PET-MAD-S 1.6+D3(BJ) (machine-learned potential) run on C18H4Cl4N4S4 [P-1, no. 2], under 1.5 GPa pressure finished: volume = 12 Å³/atom; vs lab value: C18H4Cl4N4S4 (P-1) at ambient pressure: volume = 13.47 Å³/atom (93 K, diffraction)
MACE-MPA-0+D3(BJ) (machine-learned potential) run on InGaAl4As4P2 [Cm, no. 8] finished: volume = 23 Å³/atom
EAM (force field) run on Cu5Co3PtNi intermetallic [P4mm, no. 99] finished: volume = 12 Å³/atom
r²SCAN run on Ba5Hg [C2/m] finished: volume = 55 Å³/atom
r2SCAN+D3(BJ) run on Hf4O4TeS3 [I4mm, no. 107], I4mm ordering, 43% unlike pairs finished: volume = 16 Å³/atom
HSE run on In3Ag2Co2Sb3 (indium silver cobalt antimonide) [P3m1, no. 156] finished: volume = 21 Å³/atom
r²SCAN run on ZrMo2SiC4 [P3m1, no. 156], (11-20) in-plane biaxial strain of -0.5% finished: volume = 13 Å³/atom
GGA-PBEsol run on Mg2C3 [Pnnm], +2% biaxial strain in the (001) plane finished: volume = 13 Å³/atom